Calculated properties

DFT (LDA) gives antifluorite Li<sub>2</sub>Se a V/N of 17.0 Å3/atom. Measurements on it find a volume of 18.05 Å³/atom (diffraction).
Tersoff (force field) predicts that B3 ZnO (under biaxial strain of +1.5% in the (001) plane) has a V/N of 11.9 Å3/atom. Experiment gives unstrained ZnO (P63mc) a volume of 11.90 Å³/atom (293 K, diffraction).
DFT (LDA) predicts that tetragonal LaAgSb<sub>2</sub> (P4/nmm) (2 GPa) has a V/N of 24.2 Å3/atom.
DFT-r2SCAN predicts that tetragonal Hf<sub>2</sub>Pd (I4/mmm) (under biaxial strain of -1% in the (001) plane) has a V/N of 19.2 Å3/atom. Measurements on unstrained Hf2Pd (I4/mmm) find a volume of 19.48 Å³/atom (diffraction).
PET-OMAD-S (machine-learned potential) predicts that rhombohedral TiMo<sub>2</sub>B<sub>6</sub> (R-3m) has a V/N of 8.5 Å3/atom.
DFT (LDA) gives chalcopyrite AgAlS<sub>2</sub> (I-42d) a V/N of 20.1 Å3/atom. Experimentally, AgAlS2 (I-42d) has a volume of 20.80 Å³/atom (diffraction).
DFT-PBEsol predicts that cubic LiCu<sub>2</sub>Si (Fm-3m) has a V/N of 11.5 Å3/atom. Measurements on LiCu2Si (Fm-3m) find a volume of 12.04 Å³/atom (diffraction).
PBE+D3(BJ) predicts that 2H-SnS2 (P-3m1) (-1.5% biaxial strain in the (0001) plane) has a V/N of 22.1 Å3/atom.
PBE+D3 gives CrB-type CaSi (Cmcm) (under biaxial strain of +0.8% in the (001) plane) a V/N of 23.4 Å3/atom. Experimentally, unstrained CaSi (Cmcm) has a volume of 24.22 Å³/atom (diffraction).
DFT-r2SCAN gives bcc Li (relaxed from bcc) a V/N of 21.0 Å3/atom. Measurements on Li (Im-3m) find a volume of 21.61 Å³/atom (293 K, diffraction).
DFT-PBEsol gives rock-salt CdO (8 GPa) a V/N of 12.3 Å3/atom. Experimentally, CdO (Fm-3m) at ambient pressure has a volume of 12.94 Å³/atom (diffraction).
PET-OMAD-S (machine-learned potential) gives rock-salt ScAs (Fm-3m) a V/N of 19.8 Å3/atom. Experimentally, it has a volume of 20.39 Å³/atom (diffraction).
DFT (LDA) predicts that tetragonal SnS (P4<sub>2</sub>/mmc) has a V/N of 24.9 Å3/atom. In experiments on SnS (Pnma), the volume is 24.19 Å³/atom (diffraction).
DFT-PBEsol gives monoclinic YIn<sub>2</sub>Cu<sub>3</sub>O<sub>6</sub> (C2/m) a V/N of 14.2 Å3/atom.
DFT-r2SCAN predicts that CrB-type NiB (under biaxial strain of +1% in the (001) plane) has a V/N of 8.0 Å3/atom. Experiment gives unstrained NiB (Cmcm) a volume of 8.02 Å³/atom (diffraction).
CHGNet 0.3.0 (machine-learned potential) predicts that tetragonal CsO<sub>2</sub> (under biaxial strain of +1% in the (110) plane) has a V/N of 25.8 Å3/atom. Measurements on unstrained CsO2 (I4/mmm) find a volume of 24.55 Å³/atom (diffraction).
DFT (LDA) predicts that β-CoAl has a V/N of 10.8 Å3/atom.
DFT-PBE gives rock-salt BaO (Fm-3m) a V/N of 21.6 Å3/atom.
DFT-PBEsol gives ThCr2Si2-type ScCo<sub>2</sub>Si<sub>2</sub> a V/N of 13.3 Å3/atom.
r2SCAN+D3(BJ) gives tetragonal Zn<sub>2</sub>SSe (P-4m2) (under biaxial strain of +3% in the (001) plane) a V/N of 21.1 Å3/atom.
SevenNet-0 (machine-learned potential) gives trigonal Sc<sub>2</sub>C (P-3m1) a V/N of 18.0 Å3/atom.
DFT-PBEsol predicts that C (Fd-3m) (at 4 GPa) has a V/N of 5.6 Å3/atom. Measurements on C (Fd-3m) at ambient pressure find a volume of 5.67 Å³/atom (293 K, diffraction).
PBE+D3(BJ) gives wurtzite BP (P63mc) (at 8 GPa) a V/N of 10.9 Å3/atom. Measurements on BP (F-43m) at ambient pressure find a volume of 11.68 Å³/atom (diffraction).
PET-OMat-S (machine-learned potential) gives trigonal InAl<sub>2</sub>PAs<sub>2</sub> (P3m1) (-2.25% [1-100] uniaxial strain) a V/N of 24.2 Å3/atom.
BLYP gives trigonal ScInGaN<sub>3</sub> (P3m1) (under biaxial strain of +1.5% in the (0001) plane) a V/N of 12.4 Å3/atom.
DFT-r2SCAN gives In (I4/mmm) a V/N of 26.3 Å3/atom. In the lab, In (I4/mmm) shows a volume of 26.02 Å³/atom (diffraction).
PET-OMAD-S (machine-learned potential) gives body-centered cubic K a V/N of 70.6 Å3/atom. Experiment gives it a volume of 72.23 Å³/atom (78 K, diffraction).
DFT (LDA) gives hexagonal PtSn (2 GPa) a V/N of 19.3 Å3/atom. Experiment gives PtSn (P63/mmc) at ambient pressure a volume of 19.91 Å³/atom (diffraction).
LDA+U predicts that trigonal LiTiTe<sub>2</sub> (P-3m1) has a V/N of 22.5 Å3/atom.
vdW-DF-cx gives Al3PAs2 (I-4m2) a V/N of 22.6 Å3/atom.
WC gives hexagonal ZrC<sub>2</sub> (P6/mmm) a V/N of 9.6 Å3/atom.
DFT-PBE gives cubic Cs<sub>2</sub>TiCl<sub>6</sub> (Fm-3m) (under biaxial strain of +0.8% in the (001) plane) a V/N of 33.7 Å3/atom. In experiments on unstrained Cs2TiCl6 (Fm-3m), the volume is 29.64 Å³/atom (diffraction).